{"formula": "Nb2TiS6", "sg": "#156", "xc": "r2SCAN+rVV10", "mass density [g/cm^3]": 4.02, "E_compound − E_competing phases [meV atom⁻¹]": 4, "atomization energy per atom [eV per atom]": 5.42, "total DOS at the Fermi energy [per eV per atom]": 0.10}
{"formula": "ZrHf3C3N", "sg": "#186", "xc": "r²SCAN", "bulk modulus B0 [GPa]": 246}
{"formula": "(110) CsCl-type ruthenium monosilicide surface", "sg": "#221", "case": "slab: large", "xc": "r²SCAN", "r²SCAN adsorption energy of C [eV]": 2.77, "r²SCAN adsorption energy of O [eV]": -0.16, "r2SCAN adsorption energy of C relative to that of O [eV]": 2.93}
{"formula": "Ir3Pb5O14", "sg": "#166", "case": "neutral vacancy on the O sublattice (VO)", "xc": "r²SCAN", "vacancy-induced Δμ_tot [μB]": 0.00}
{"formula": "C12As4N12BrF31", "sg": "#1", "xc": "HSE06+D3", "calculated smallest direct gap [eV]": 4.94, "calculated band gap in the presence of spin-orbit coupling [eV]": 4.85, "mass density [g/cm^3]": 2.54, "E_compound − E_competing phases [meV atom⁻¹]": 148}
{"formula": "BaBAsO5", "sg": "#152", "xc": "r²SCAN", "mean atomic volume [A^3/atom]": 13.8, "observed": "BaBAsO5 (P31): volume 13.54 Å³/atom (diffraction)"}
{"formula": "Sn3Cu2Ni", "sg": "#194", "xc": "LDA", "bulk modulus B0 [GPa]": 115}
{"formula": "(001) Mo6W3Se4S38 surface", "sg": "#5", "case": "against: water", "xc": "r2SCAN+rVV10", "ionization potential (semilocal DFT) [eV]": 5.84, "χ (semilocal DFT) [eV]": 3.98}
{"formula": "garnet-type Y2Sr3Ge3O12", "case": "Ga substituting for Ge (GaGe)", "xc": "the study of a defect (r2SCAN, against HSE06's band edges, with one trapped carrier's self-interaction removed)", "dopant formation energy at mid-gap [eV]": 0.33}
{"formula": "BaSi2S5", "sg": "#227", "xc": "r²SCAN", "bulk modulus B0 [GPa]": 32}
{"formula": "Pb7Tl", "sg": "#225", "xc": "r²SCAN", "E_f [eV per atom]": 0.00}
{"formula": "NaGeB3", "sg": "#166", "xc": "GGA-PBEsol", "(∂Eg/∂T)_V at T ≈ 300 K (fixed cell) [meV/K]": -0.405, "clamped-ion dielectric permittivity within GGA-PBEsol": 7.50, "ε_static at the PBEsol level": 11.4, "PBEsol mean polar optical phonon energy [meV]": 29}
{"formula": "TaMgN2", "sg": "#194", "xc": "r²SCAN", "bulk modulus B0 [GPa]": 241}
{"formula": "Ga2IrCa3Ba3", "sg": "#189", "xc": "r²SCAN", "E_f [eV per atom]": -0.20}
{"formula": "BeCo47Si23B", "sg": "#6", "xc": "r²SCAN", "largest atom-resolved magnetic moment [μB]": 1.25, "saturation magnetization [T]": 0.55, "absolute spin polarisation at the Fermi level [%]": 33, "energy by which FM order is favored over the best competing order [meV per magnetic atom]": 8}
{"formula": "Mg35Se", "sg": "#156", "xc": "r²SCAN", "mass density [g/cm^3]": 1.91, "E_compound − E_competing phases [meV atom⁻¹]": 63, "atomization energy per atom [eV per atom]": 1.75, "total DOS at the Fermi energy [per eV per atom]": 0.41}
{"formula": "(112) Zn12Sr surface", "sg": "#139", "xc": "r²SCAN", "surface energy [J m⁻²]": 0.92}
{"formula": "NH4CdCl3-type rubidium tin iodide", "xc": "r²SCAN", "r2SCAN high-frequency relative permittivity": 6.13}
{"formula": "(021) Cu6BaSi2 surface", "sg": "#63", "xc": "r²SCAN", "surface energy [J m⁻²]": 1.11}
{"formula": "Al7RuNbSi15O48", "sg": "#1", "xc": "r2SCAN+rVV10", "mass density [g/cm^3]": 3.01, "atomization energy per atom [eV per atom]": 6.26}
{"formula": "Ir2OsTa", "sg": "#63", "xc": "r²SCAN", "mass density [g/cm^3]": 21.15, "E_compound − E_competing phases [meV atom⁻¹]": 15, "atomization energy per atom [eV per atom]": 8.13, "total DOS at the Fermi energy [per eV per atom]": 0.65}
{"formula": "GaFe8Mn2KAs4", "sg": "#83", "xc": "r²SCAN", "weighted surface energy of the Wulff shape [J m⁻²]": 1.07, "Wulff area ratio A_{hkl}/A_total for the dominant form [%]": 52, "flatness of the equilibrium crystal habit": 1, "particle elongation (Gibbs–Wulff construction)": 1.33, "sphericity of the Wulff shape": 0.91, "nanoparticle formation energy (size 5 nm) [eV per atom]": -0.031}
{"formula": "YIrAl2", "sg": "Cmcm", "xc": "r²SCAN", "mean atomic volume [A^3/atom]": 19.1}
{"formula": "RePt4", "sg": "I4/m", "case": "(110) surface", "xc": "r²SCAN", "vacuum work function [eV]": 5.17}
{"formula": "ScSrSbS", "sg": "#129", "xc": "r²SCAN", "E_f [eV per atom]": -1.74}
{"formula": "indium titanate", "sg": "#63", "xc": "r2SCAN+rVV10", "shear elastic modulus [GPa]": 54, "Young's modulus [GPa]": 147}
{"formula": "Hf5Ti11O32", "sg": "I-4m2", "xc": "r2SCAN+rVV10", "shear elastic modulus [GPa]": 53, "Young's modulus [GPa]": 147}
{"formula": "Sb4SiTe7", "sg": "P-3m1", "xc": "r2SCAN+D4", "mean atomic volume [A^3/atom]": 31.5}
{"formula": "MAB phase manganese aluminum boride", "case": "element: Al", "xc": "r²SCAN", "surface energy γ of the lowest-energy face in its most stable termination [J m⁻²]": 1.52, "electron work function for the energetically most favorable surface orientation and termination [eV]": 3.91, "Al fraction of the lowest-energy surface in top view [%]": 88}
{"formula": "NbCrO", "sg": "#129", "xc": "r²SCAN", "magnetic moment [μB per atom]": 0.00}
{"formula": "AlTi2B2", "sg": "#65", "xc": "r²SCAN", "E_f [eV per atom]": -0.83}
{"formula": "(101) RuNiLa surface", "sg": "#74", "case": "spin-paired calculation", "xc": "GGA-PBEsol", "vacuum work function [eV]": 2.60}